DFT results

Compound & Space group & Method & Volume [Å³/atom] & measured \\
\hline
CuF2·2H2O & C2/m & r2SCAN+rVV10 & 8.1 & - \\
EuPdH$_{3}$ & Pm$\bar{3}$m & GGA-PBE & 11.0 & volume = 10.98 Å³/atom (diffraction) \\